ordered GeS0.5Se0.5 (space group Pmc2_1)
functional: HSE06@PBE
calculated band gap E_g: 1.71 eV
observed: GeS0.5Se0.5 (alloy, Pnma): band gap 1.28 eV (optical absorption)

KLiZnS2 (space group I-4m2), (100) surface, d_slab = 5.9 Å
functional: PBE0@PBE
calculated band gap E_g: 3.06 eV